* BaSrTi₂O₆ (BST50) (Fm3̄m), under 5 GPa: SevenNet-l3i5 (machine-learned potential) volume 12.4 Å³ per atom
* HfTaC₂ (R3̄m): DFT (PBE) resistivity times mean free path, ρλ (in the basal plane) 10.55 10⁻¹⁶ Ω m², resistivity times mean free path, ρλ (along c) 9.599 10⁻¹⁶ Ω m²
* cristobalite-type germania (P4₁2₁2): revPBE volume 16.0 Å³ per atom [experimental value: GeO2 (P42/mnm): volume = 9.23 Å³/atom (diffraction)]
* GaScO₃ (R3̄c): WC lowest optical phonon at the zone centre (negative if imaginary) -116.4 cm⁻¹
* Ni₄N (tetranickel nitride) (P4̄3m): DFT (PBEsol) density of states within about 0.2 eV of the Fermi level 0.898 states/eV per atom
* CuFeSn₂O₆ (R3): rigid-ion Morse (force field) bulk modulus 142 GPa
* AlN (F-43m), +0.75% biaxial strain in the (111) plane: GW (G0W0@PBEsol) calculated smallest direct gap 5.574 eV [experimental value: AlN (F-43m): smallest direct gap = 5.93 eV (film, spectroscopic ellipsometry)]
* GePbCSn (P3m1): MACE-MPA-0 (machine-learned potential) (remark: without LO-TO splitting) highest zone-center phonon frequency 459 cm⁻¹
* V2TaNbO8 (Imm2), no spin: RPBE density of states within about 0.4 eV of the Fermi level 0.565 states/eV per atom
* Sr₂VRuO₆ (P1̄): DFT (r2SCAN) largest spin moment on one atom 1.200 μB
* MnRu₂CoGe₂ (P3m1): LAK net magnetic moment 0.75 μB per atom
* SiO2 (I41/amd): DFT-LDA energy relative to the C2/c structure -27.46 meV/atom
* inverse Heusler Ti₂CoSi, (001)-plane biaxial strain: +1%: DFT-LDA largest spin moment on one atom 1.230 μB, energy relative to the unstrained cell 2.020 meV/atom, mean in-plane stress, positive in tension 2.518 GPa
* PdNiGe (P6₃/mmc): SevenNet-l3i5 (machine-learned potential) (remark: without LO-TO splitting) highest zone-center phonon frequency 255 cm⁻¹
* Fe3In2 (R-3m), +0.5% biaxial strain in the (0001) plane: DFT (PBEsol) lattice constant a 5.244 Å, lattice constant c 19.35 Å, density 8.585 g/cm³, mean distance to the nearest neighbour 2.531 Å, shortest distance from Fe to its first shell of neighbours 2.429 Å, longest distance from Fe to its first shell of neighbours 2.798 Å
* PdCo₅ (P6̄m2), (112̄0)-plane biaxial strain: +2.4%: DFT (PBE) density of states within about 0.2 eV of the Fermi level 0.989 states/eV per atom, spin polarisation near the Fermi level -66.35 %, largest spin moment on one atom 1.796 μB, mean in-plane stress, positive in tension 7.890 GPa
* InBAsSb (Pmm2), (001)-plane biaxial strain: -0.5%: PBE+D3 density of states within about 0.2 eV of the Fermi level 0.433 states/eV per atom, mean Fermi velocity 6.488 10⁵ m/s
* CoCu (P4/nmm): DFT (PBEsol) elastic constant C12 77.37 GPa, elastic constant C13 168.0 GPa, elastic constant C33 237.3 GPa, elastic constant C44 119.3 GPa, largest spin moment on one atom 1.442 μB, Drude plasma energy (mean over directions) 6.327 eV
* Au (R-3m): MACE-MPA-0 (machine-learned potential) lowest optical phonon at the zone centre (negative if imaginary) 34.84 cm⁻¹
* HfNiSi₂ (Pmn2₁): AM05 formation energy -0.70 eV per atom
* Zn2C (Fm-3m): PET-MAD-S 1.6 (machine-learned potential) longitudinal speed of sound in a polycrystal 5.945 km/s, transverse speed of sound in a polycrystal 3.218 km/s, elastic Debye temperature 477.0 K
* Fe₂CoNiB₂ (Fmm2): DFT (PBE) net magnetic moment 0.84 μB per atom
* ordered Na₀.₈Li₀.₂F (R3̄m): WC calculated smallest direct gap 6.382 eV
* H₂TeO₃ (P1): AM05 mean electron effective mass 0.87 electron masses